Compound	Space group	Case	Theory	Remark	Result	lab value
tetragonal CsPb2Br5	I4/mcm, tetragonal	-	LDA	-	isotropic shear modulus 12.4 GPa; isotropic Young's modulus 31.3 GPa; isotropic Poisson's ratio 0.260; elastic constant C11 46.9 GPa; elastic constant C12 25.0 GPa; elastic constant C13 12.6 GPa	-
K2PdSe10	Pbam	on the r2SCAN+rVV10 structure	B3LYP	it relaxed far from the starting structure	calculated least direct gap 1.99 eV	-
disilicon dinitride oxide	Cmc2_1, orthorhombic	-	LDA	-	bulk modulus 128 GPa	-
bixbyite scandia	-	-	LDA	-	electronic permittivity 4.67	electronic permittivity = 3.96 (square of refractive index)
full-Heusler Mn2VAl	-	-	revPBE+D3	-	spin moment of Mn 1.33 μB; spin moment of V 0.68 μB	ordered moment = 1.5 μB (for Mn, give or take 0.3, by neutron diffraction), ordered moment = 0.9 μB (for V, by neutron diffraction)
lithium fluoride	Fm-3m, cubic	-	rev-vdW-DF2	-	volume 8.2 Å³ per atom	volume = 8.17 Å³/atom (diffraction)
rhombohedral CsGeBr3	R3m	-	LAK	-	calculated least direct gap 1.74 eV	-
lawsonite (CaAl2Si2O7(OH)2·H2O)	Cmcm, orthorhombic	-	rev-vdW-DF2	-	formation energy -2.49 eV per atom	formation enthalpy = -4846.4 kJ/mol for CaAl2Si2O7(OH)2(H2O), or -2.6437 eV/atom (lawsonite, 298.15 K)